Computed values

When tetragonal ThCdAsN (space group P4/nmm) is calculated with a calculation of effective masses (r²SCAN on HSE06's structure, without spin-orbit coupling), the hole effective mass in the lightest direction is 0.27 mₑ, the highest hole effective mass in any crystal direction is 0.55 mₑ, the splitting between the top two valence bands at the VBM is 0.00 eV, the minimum energy separation to the next conduction band for states near the CBM is 0.12 eV, the smallest energy separation to the next band among states near the valence band maximum is 0.00 eV and the average effective mass of the heavier carrier (r2SCAN) is 0.33 mₑ. When CdGaPS (space group Pmn21) is calculated with a calculation of effective masses (r²SCAN on HSE06's structure, without spin-orbit coupling), the hole effective mass in the lightest direction is 0.19 mₑ, the highest hole effective mass in any crystal direction is 4.61 mₑ, the splitting between the top two valence bands at the VBM is 0.10 eV, the minimum energy separation to the next conduction band for states near the CBM is 0.74 eV, the smallest energy separation to the next band among states near the valence band maximum is 0.02 eV and the average effective mass of the heavier carrier (r2SCAN) is 0.42 mₑ. We ran a calculation of effective masses (r²SCAN on HSE06's structure, without spin-orbit coupling) on TlBa2TaO6 (space group Fm-3m) and found that its hole effective mass in the lightest direction is 0.75 mₑ, its highest hole effective mass in any crystal direction is 0.75 mₑ, its splitting between the top two valence bands at the VBM is 0.00 eV, its minimum energy separation to the next conduction band for states near the CBM is 1.71 eV and its smallest energy separation to the next band among states near the valence band maximum is 0.00 eV. When trigonal PbGeTeO6 (space group P312) is calculated with a calculation of effective masses (r²SCAN on HSE06's structure, without spin-orbit coupling), the hole effective mass in the lightest direction is 0.45 mₑ, the highest hole effective mass in any crystal direction is 0.97 mₑ, the splitting between the top two valence bands at the VBM is 1.42 eV, the minimum energy separation to the next conduction band for states near the CBM is 2.54 eV and the smallest energy separation to the next band among states near the valence band maximum is 1.27 eV. When GaAl3N4 (space group Pm) is calculated with a calculation of effective masses (r²SCAN on HSE06's structure, without spin-orbit coupling), the hole effective mass in the lightest direction is 1.09 mₑ, the highest hole effective mass in any crystal direction is 3.08 mₑ, the splitting between the top two valence bands at the VBM is 0.01 eV, the minimum energy separation to the next conduction band for states near the CBM is 1.93 eV and the smallest energy separation to the next band among states near the valence band maximum is 0.00 eV. We ran a calculation of effective masses (r²SCAN on HSE06's structure, without spin-orbit coupling) on rhombohedral Ba7HfSn6O21 (space group R-3) and found that its hole effective mass in the lightest direction is 2.02 mₑ, its highest hole effective mass in any crystal direction is 2.04 mₑ, its splitting between the top two valence bands at the VBM is 0.00 eV, its minimum energy separation to the next conduction band for states near the CBM is 2.90 eV, its smallest energy separation to the next band among states near the valence band maximum is 0.00 eV and its abs(Ec↑ − Ec↓) is 0.00 eV. We ran a calculation of effective masses (r²SCAN on HSE06's structure, without spin-orbit coupling) on double perovskite Ba2ScSbO6 and found that its hole effective mass in the lightest direction is 2.00 mₑ, its highest hole effective mass in any crystal direction is 2.00 mₑ, its splitting between the top two valence bands at the VBM is 0.00 eV, its minimum energy separation to the next conduction band for states near the CBM is 0.92 eV and its smallest energy separation to the next band among states near the valence band maximum is 0.00 eV. When TlHS (space group P21) is calculated with a calculation of effective masses (r²SCAN on HSE06+D3's structure, without spin-orbit coupling), the hole effective mass in the lightest direction is 0.31 mₑ, the highest hole effective mass in any crystal direction is 0.62 mₑ, the splitting between the top two valence bands at the VBM is 0.69 eV, the minimum energy separation to the next conduction band for states near the CBM is 0.39 eV and the smallest energy separation to the next band among states near the valence band maximum is 0.44 eV. When monoclinic LiAlSeS (space group Cc) is calculated with a calculation of effective masses (r²SCAN on HSE06's structure, without spin-orbit coupling), the hole effective mass in the lightest direction is 0.98 mₑ, the highest hole effective mass in any crystal direction is 8.17 mₑ, the splitting between the top two valence bands at the VBM is 0.43 eV, the minimum vertical separation between the two lowest conduction bands near the CBM (r2SCAN) is 0.49 eV, the smallest energy separation to the next band among states near the valence band maximum is 0.17 eV and the abs(Ec↑ − Ec↓) is 0.00 eV. We ran r²SCAN+U on orthorhombic Li2MnBr4 (space group Cmmm) and found that its hole effective mass in the lightest direction is 0.65 mₑ and its splitting between the top two valence bands at the VBM is 0.32 eV. When trigonal CaMg2P2 (space group P-3m1) is calculated with a calculation of effective masses (r²SCAN on HSE06's structure, without spin-orbit coupling), the hole effective mass in the lightest direction is 0.25 mₑ, the highest hole effective mass in any crystal direction is 1.18 mₑ, the splitting between the top two valence bands at the VBM is 0.14 eV, the minimum energy separation to the next conduction band for states near the CBM is 1.30 eV and the smallest energy separation to the next band among states near the valence band maximum is 0.05 eV. We ran a calculation of effective masses (r²SCAN on HSE06's structure, without spin-orbit coupling) on delafossite CuGaO2 (space group R-3m) and found that its hole effective mass in the lightest direction is 1.65 mₑ, its highest hole effective mass in any crystal direction is 4.57 mₑ, its splitting between the top two valence bands at the VBM is 1.00 eV, its minimum energy separation to the next conduction band for states near the CBM is 3.96 eV and its smallest energy separation to the next band among states near the valence band maximum is 0.69 eV. When rhombohedral SrCdHfSnO6 (space group R3) is calculated with a calculation of effective masses (r²SCAN on HSE06's structure, without spin-orbit coupling), the hole effective mass in the lightest direction is 2.92 mₑ, the highest hole effective mass in any crystal direction is 4.96 mₑ, the splitting between the top two valence bands at the VBM is 0.11 eV, the minimum energy separation to the next conduction band for states near the CBM is 2.82 eV and the smallest energy separation to the next band among states near the valence band maximum is 0.00 eV. We ran a calculation of effective masses (r²SCAN on HSE06's structure, without spin-orbit coupling) on cubic PtGeS (space group P213) and found that its hole effective mass in the lightest direction is 0.36 mₑ, its highest hole effective mass in any crystal direction is 0.36 mₑ, its splitting between the top two valence bands at the VBM is 0.55 eV, its minimum energy separation to the next conduction band for states near the CBM is 0.04 eV and its smallest energy separation to the next band among states near the valence band maximum is 0.18 eV. We ran a calculation of effective masses (r²SCAN on HSE06's structure, without spin-orbit coupling) on double perovskite Ba2CdWO6 (space group Fm-3m) and found that its hole effective mass in the lightest direction is 0.84 mₑ, its highest hole effective mass in any crystal direction is 0.84 mₑ, its splitting between the top two valence bands at the VBM is 0.39 eV, its minimum energy separation to the next conduction band for states near the CBM is 0.61 eV and its smallest energy separation to the next band among states near the valence band maximum is 0.00 eV. When rhombohedral SrCdSn2O6 (space group R3) is calculated with a calculation of effective masses (r²SCAN on HSE06's structure, without spin-orbit coupling), the hole effective mass in the lightest direction is 1.63 mₑ, the highest hole effective mass in any crystal direction is 12.04 mₑ, the splitting between the top two valence bands at the VBM is 0.27 eV, the minimum energy separation to the next conduction band for states near the CBM is 4.29 eV and the smallest energy separation to the next band among states near the valence band maximum is 0.05 eV. We ran a calculation of effective masses (r²SCAN on HSE06's structure, without spin-orbit coupling) on K2NiF4-type Ba2PbO4 and found that its hole effective mass in the lightest direction is 1.88 mₑ, its highest hole effective mass in any crystal direction is 2.15 mₑ, its splitting between the top two valence bands at the VBM is 0.05 eV, its minimum vertical separation between the two lowest conduction bands near the CBM (r2SCAN) is 2.74 eV and its smallest energy separation to the next band among states near the valence band maximum is 0.00 eV. We ran a calculation of effective masses (r²SCAN on HSE06+D3's structure, without spin-orbit coupling) on orthorhombic NaSrSb (space group Pnma) and found that its hole effective mass in the lightest direction is 0.34 mₑ, its highest hole effective mass in any crystal direction is 1.08 mₑ, its splitting between the top two valence bands at the VBM is 0.05 eV, its minimum energy separation to the next conduction band for states near the CBM is 0.00 eV, its smallest energy separation to the next band among states near the valence band maximum is 0.00 eV and its average effective mass of the heavier carrier (r2SCAN) is 0.56 mₑ. We ran a calculation of effective masses (r²SCAN on HSE06's structure, without spin-orbit coupling) on tetragonal CuAlSi2As4 (space group I-4) and found that its hole effective mass in the lightest direction is 0.39 mₑ, its highest hole effective mass in any crystal direction is 0.44 mₑ, its splitting between the top two valence bands at the VBM is 0.07 eV, its minimum energy separation to the next conduction band for states near the CBM is 0.10 eV, its smallest energy separation to the next band among states near the valence band maximum is 0.02 eV and its average effective mass of the heavier carrier (r2SCAN) is 0.42 mₑ. We ran a calculation of effective masses (r²SCAN on HSE06's structure, without spin-orbit coupling) on LaCu3Se3 (space group P-31m) and found that its hole effective mass in the lightest direction is 0.56 mₑ, its highest hole effective mass in any crystal direction is 1.21 mₑ, its splitting between the top two valence bands at the VBM is 0.00 eV, its minimum energy separation to the next conduction band for states near the CBM is 0.09 eV, its smallest energy separation to the next band among states near the valence band maximum is 0.00 eV and its abs(Ec↑ − Ec↓) is 0.00 eV. We ran r²SCAN+D4 on trigonal HfNbHS4 (space group P3m1) and found that its hole effective mass in the lightest direction is 0.30 mₑ, its splitting between the top two valence bands at the VBM is 0.00 eV and its mean valence-band hole mass parallel to the layers is 0.30 mₑ. We ran a calculation of effective masses (r²SCAN on HSE06's structure, without spin-orbit coupling) on monoclinic Y3InSb4O16 (space group P2) and found that its hole effective mass in the lightest direction is 1.54 mₑ, its highest hole effective mass in any crystal direction is 45.12 mₑ, its splitting between the top two valence bands at the VBM is 0.05 eV, its minimum energy separation to the next conduction band for states near the CBM is 1.72 eV, its smallest energy separation to the next band among states near the valence band maximum is 0.02 eV and its abs(Ec↑ − Ec↓) is 0.00 eV. We ran a calculation of effective masses (r²SCAN on HSE06+D3's structure, without spin-orbit coupling) on orthorhombic SnS2 (space group Pmmn) and found that its hole effective mass in the lightest direction is 0.44 mₑ, its splitting between the top two valence bands at the VBM is 0.00 eV, its minimum energy separation to the next conduction band for states near the CBM is 0.00 eV, its smallest energy separation to the next band among states near the valence band maximum is 0.00 eV, its abs(Ec↑ − Ec↓) is 0.00 eV and its abs(Ev↑ − Ev↓) is 0.00 eV. We ran a calculation of effective masses (r²SCAN on HSE06's structure, without spin-orbit coupling) on double perovskite Ba2InTaO6 and found that its hole effective mass in the lightest direction is 2.13 mₑ, its highest hole effective mass in any crystal direction is 2.13 mₑ, its splitting between the top two valence bands at the VBM is 0.00 eV, its minimum energy separation to the next conduction band for states near the CBM is 0.00 eV and its smallest energy separation to the next band among states near the valence band maximum is 0.00 eV. When trigonal Pb2ScSbO6 (space group P312) is calculated with a calculation of effective masses (r²SCAN on HSE06's structure, without spin-orbit coupling), the hole effective mass in the lightest direction is 0.93 mₑ, the highest hole effective mass in any crystal direction is 1.48 mₑ, the splitting between the top two valence bands at the VBM is 0.73 eV, the minimum energy separation to the next conduction band for states near the CBM is 1.31 eV and the smallest energy separation to the next band among states near the valence band maximum is 0.63 eV. We ran a calculation of effective masses (r²SCAN on HSE06's structure, without spin-orbit coupling) on tetragonal BiCuOS (space group P4/nmm) and found that its hole effective mass in the lightest direction is 0.77 mₑ, its highest hole effective mass in any crystal direction is 2.81 mₑ, its splitting between the top two valence bands at the VBM is 0.56 eV, its minimum energy separation to the next conduction band for states near the CBM is 0.14 eV, its smallest energy separation to the next band among states near the valence band maximum is 0.36 eV and its abs(Ec↑ − Ec↓) is 0.00 eV. When orthorhombic K2O2 (space group Cmce) is calculated with a calculation of effective masses (r²SCAN on HSE06's structure, without spin-orbit coupling), the hole effective mass in the lightest direction is 6.25 mₑ, the highest hole effective mass in any crystal direction is 11.62 mₑ, the splitting between the top two valence bands at the VBM is 0.03 eV, the minimum energy separation to the next conduction band for states near the CBM is 1.06 eV and the smallest energy separation to the next band among states near the valence band maximum is 0.00 eV. We ran a calculation of effective masses (r²SCAN on HSE06's structure, without spin-orbit coupling) on cubic Sr3PbSe3S (space group Pm-3m) and found that its hole effective mass in the lightest direction is 0.19 mₑ, its highest hole effective mass in any crystal direction is 0.19 mₑ, its splitting between the top two valence bands at the VBM is 1.18 eV, its minimum energy separation to the next conduction band for states near the CBM is 0.00 eV, its smallest energy separation to the next band among states near the valence band maximum is 1.06 eV and its abs(Ec↑ − Ec↓) is 0.00 eV. We ran a calculation of effective masses (r²SCAN on HSE06's structure, without spin-orbit coupling) on defect chalcopyrite HgGa2S4 (space group I-4) and found that its hole effective mass in the lightest direction is 1.15 mₑ, its highest hole effective mass in any crystal direction is 1.38 mₑ, its splitting between the top two valence bands at the VBM is 0.00 eV, its minimum energy separation to the next conduction band for states near the CBM is 1.89 eV, its smallest energy separation to the next band among states near the valence band maximum is 0.00 eV and its average effective mass of the heavier carrier (r2SCAN) is 1.30 mₑ. When tetragonal YCuOSe (space group P4/nmm) is calculated with a calculation of effective masses (r²SCAN on HSE06+D3's structure, without spin-orbit coupling), the hole effective mass in the lightest direction is 0.63 mₑ, the highest hole effective mass in any crystal direction is 2.24 mₑ, the splitting between the top two valence bands at the VBM is 0.00 eV, the minimum energy separation to the next conduction band for states near the CBM is 0.45 eV and the smallest energy separation to the next band among states near the valence band maximum is 0.00 eV. We ran a calculation of effective masses (r²SCAN on HSE06's structure, without spin-orbit coupling) on Cd2ScSbO6 (space group R3) and found that its hole effective mass in the lightest direction is 2.38 mₑ, its highest hole effective mass in any crystal direction is 3.23 mₑ, its splitting between the top two valence bands at the VBM is 0.00 eV, its minimum energy separation to the next conduction band for states near the CBM is 2.52 eV and its smallest energy separation to the next band among states near the valence band maximum is 0.00 eV. When delafossite CuAlO2 (space group R-3m) is calculated with r2SCAN, the hole effective mass in the lightest direction is 1.86 mₑ, the highest hole effective mass in any crystal direction is 5.64 mₑ, the splitting between the top two valence bands at the VBM is 1.21 eV, the minimum energy separation to the next conduction band for states near the CBM is 4.39 eV and the min[E_VB1(k) − E_VB2(k)] for the top two valence bands near the VBM (r2SCAN) is 0.95 eV. In experiments on CuAlO2 (R-3m), the hole mass is 0.6 m_e (delafossite 3R, single crystal, in the basal plane, 300 K, ARPES).